Simulation summary

With r2SCAN meta-GGA, we obtain for cubic PdAsSe (P2₁3) a phonon-limited resistivity at 300 K along the best direction in r2SCAN, with any correction for spin-orbit coupling of 38.15 μΩ cm. Calculations on orthorhombic BiY₃O₇ (Cmcm) with r2SCAN meta-GGA yield a lattice thermal conductivity in its best direction at 300 K by the Boltzmann equation in r2SCAN of 3.46 W/(m K). With r2SCAN meta-GGA, we obtain for rhombohedral RhLi₈O₆ (R3̄) an energy of formation of -1.82 eV/atom. Calculations on monoclinic Ti₂Sc₂O₇ (C2/m) with r2SCAN meta-GGA yield an electronic permittivity by r2SCAN of 4.28. With Boltzmann equation in r²SCAN, we obtain for InAlO2 (R-3m) (remark: without scattering by electrons; metallic, and in good metals electrons carry most of the heat; the lattice part leaves out scattering by electrons, so may be too high) a ratio of the best direction's lattice thermal conductivity to the worst's at 300 K by the Boltzmann equation in r2SCAN of 1.71, a lattice thermal conductivity in its worst direction at 300 K by the Boltzmann equation in r2SCAN of 24.84 W/(m K) and a mean lattice thermal conductivity in r2SCAN at 300 K of 36.6 W/(m K). With r2SCAN meta-GGA, we obtain for Rb2PbCl6 (Fm-3m) a bulk modulus of 14 GPa. Calculations on tetragonal Ga₄Co₂Tc (P4/mmm) with r2SCAN meta-GGA yield a volume of 13.7 Å³/atom. With a fit to the RPA's screening (on r²SCAN's bands), we obtain for Mg4ZnO5 (I4/m) an inverse range of the screening of 1.47 Å⁻¹. Calculations on tetragonal ordered Mg₀.₅Zn₀.₅GeAs₂ (I4̄) with evGW0 yield a calculated band gap of 1.39 eV. Calculations on orthorhombic OsAs₄ (C222₁) with r2SCAN meta-GGA yield a bulk modulus of 129 GPa. Calculations on monoclinic ZnTlAsO₄ (P2₁) with r2SCAN meta-GGA yield a bulk modulus of 42 GPa. With DFT (PBEsol), we obtain for La3ZrO (Pm-3m) a density of 6.95 g/cm³, an energy above competing phases of 91 meV/atom and a states at Fermi level of 1.02 per eV per atom. With phonons alone in r²SCAN, at 300 K, we obtain for monoclinic Th₄SiAs₃ (P2/c) a mean free path of electrons at 300 K in r2SCAN of 8.4 nm. With r²SCAN, static, by perturbation theory, we obtain for orthorhombic silver metasilicate (P2₁2₁2₁) a largest static d for like polarisations of 0.29 pm/V and a powder-averaged static d of 0.21 pm/V. With r²SCAN+rVV10, we obtain for rhombohedral CaGeTe₂ (R3̄m) a volume of 29.4 Å³/atom. With GW (G0W0@r²SCAN), we obtain for tetragonal ordered Mg₀.₅Zn₀.₅SiP₂ (I4̄) (start: r²SCAN) a calculated band gap of 2.20 eV. Calculations on rhombohedral TaCaN₂ (R3̄m) with r2SCAN meta-GGA yield a shear modulus of 158 GPa and a Young's modulus of 381 GPa. With HSE06 hybrid DFT, we obtain for monoclinic CsNa₂Be₆B₅O₁₅ (C2) a calculated band gap of 6.19 eV. With r²SCAN+rVV10, we obtain for Sc5SbTe4 (R-3m) a density of 5.62 g/cm³, an energy above competing phases of -2 meV/atom, a cohesive energy of 4.72 eV/atom and a states at Fermi level of 0.60 per eV per atom. Calculations on tetragonal CrFeTeO₆ (P4₂nm) with Boltzmann equation in the hybrid HSE06 (remark: without scattering by spins) yield a ratio of the best direction's lattice thermal conductivity to the worst's at 300 K by the Boltzmann equation in HSE06 of 1.13, a lattice thermal conductivity in its worst direction at 300 K by the Boltzmann equation in HSE06 of 23.48 W/(m K) and a mean lattice thermal conductivity in HSE06 at 300 K of 24.5 W/(m K). Calculations on rhombohedral Co₂Fe₂Ge (R3̄m) with r2SCAN meta-GGA yield an energy of formation of -0.17 eV/atom. Calculations on beta-Al2TiO5 (Cmcm) with r²SCAN+U yield a bulk modulus of 202 GPa. Calculations on SnV3O9 (P-1) with r²SCAN+U yield an energy of formation of -2.23 eV/atom. With r²SCAN+rVV10, we obtain for cubic Ga₃ZnGd (Pm3̄m) a volume of 18.5 Å³/atom. Calculations on MoAl5 (R-3c) with r2SCAN meta-GGA yield a volume of 15.2 Å³/atom. In the lab, it shows a volume of 15.47 Å³/atom (diffraction). Calculations on orthorhombic SnTlLiO₄ (Pmc2₁) with HSE06 hybrid DFT yield an energy of formation of -1.37 eV/atom. With r2SCAN meta-GGA, we obtain for a (110) slab of tetragonal PdHf₂ (I4/mmm) a surface energy of 1.97 J/m2. Calculations on orthorhombic copper thiophosphate (Pmn2₁) with r²SCAN+rVV10 yield a net moment of 0.00 μB/atom. With G0W0@r²SCAN, we obtain for hcp ruthenium a lifetime of electrons at 2 eV by G0W0 of 5.8 fs, an inelastic mean free path of electrons at 2 eV by G0W0 of 2.5 nm, an inelastic mean free path of electrons at 5 eV by G0W0 of 2.1 nm, a lifetime of holes at 2 eV by G0W0 of 7.7 fs and an inelastic mean free path of holes at 2 eV by G0W0 of 3.3 nm. Calculations on tetragonal Au₃Ca₄Sb (I4/mmm) with r²SCAN+rVV10 yield a shear modulus of 27 GPa and a Young's modulus of 70 GPa. Calculations on Pd12Cu6Sb (R-3) with r²SCAN+rVV10 yield a ratio of the second-greatest to the greatest of the three principal plasma energies of 0.88, a share of sunlight that a flat surface absorbs of 33 %, a transmittance of daylight through a film 10 nm thick of 25 %, a plasmonic quality −ε1/ε2 at 1064 nm of 0.58, a reflectance at 1064 nm of 74 % and a contrast of the reflectance between polarisations at 1064 nm of 2 points. With HSE06 hybrid DFT, we obtain for Bi4O7 (P-1) a lattice thermal conductivity in its best direction at 300 K by the Boltzmann equation in HSE06 of 1.31 W/(m K).